Ba2SiO4 (Pnma): theory against experiment

Density
- lab: 5.4 g/cm³
- lab: 5.48 g/cm³ (Eu2+-activated phosphor)
- calculated, DFT-r2SCAN: 4.65 g/cm³

Volume
- lab: 15.84 Å³/atom (diffraction)
- calculated, DFT-r2SCAN: 18.7 Å³/atom

Formation energy
- lab: -2272.3 kJ/mol, or -3.3644 eV/atom (formation enthalpy, orthorhombic, 298 K)
- lab: -2287.8 kJ/mol, or -3.3874 eV/atom (formation enthalpy, 298 K)
- lab: -549.03 kcal/mol, or -3.4012 eV/atom (formation enthalpy, 298 K)
- calculated, DFT-r2SCAN: -3.159 eV/atom